{"compound": "zinc-blende ZnS", "system": "+2% biaxial strain in the (111) plane, other dimensions held", "method": "Stillinger-Weber (force field)", "lowest Γ-point phonon frequency excluding acoustic modes (imaginary reported as negative) [1/cm]": 454.8}
{"compound": "HfSnSi2O8", "space_group": "#82", "method": "PBE", "calculated minimum direct band gap [eV]": 3.105}
{"compound": "L11 PtPd", "space_group": "R-3m", "system": "-3% biaxial strain in the (0001) plane", "method": "PBEsol", "strain along the (0001) plane normal [%]": 3.285}
{"compound": "TaCrMoC3", "space_group": "#156", "system": "-2% biaxial strain in the (0001) plane", "method": "r2SCAN", "calculated E_g [eV]": 0.0}
{"compound": "LaBiFe2O6", "space_group": "#146", "method": "PBE", "calculated minimum direct band gap [eV]": 0.870, "lab value": "LaBiFe2O6 (orthorhombic perovskite, Pnma): band gap = 2.17 eV (ceramic, UV-Vis-NIR diffuse reflectance)"}
{"compound": "ordered Sn0.4Si0.6O2", "space_group": "#5", "method": "r2SCAN", "hole eff. mass (directional harmonic avg.) [m_0]": 3.046}
{"compound": "indium nitride", "method": "PBE0", "calculated E_g [eV]": 1.2, "lab value": "band gap = 0.7 eV (approximate)"}
{"compound": "RuCoNi2Al4", "space_group": "#47", "method": "rVV10", "total magnetic moment per atom [μB per atom]": 0.0}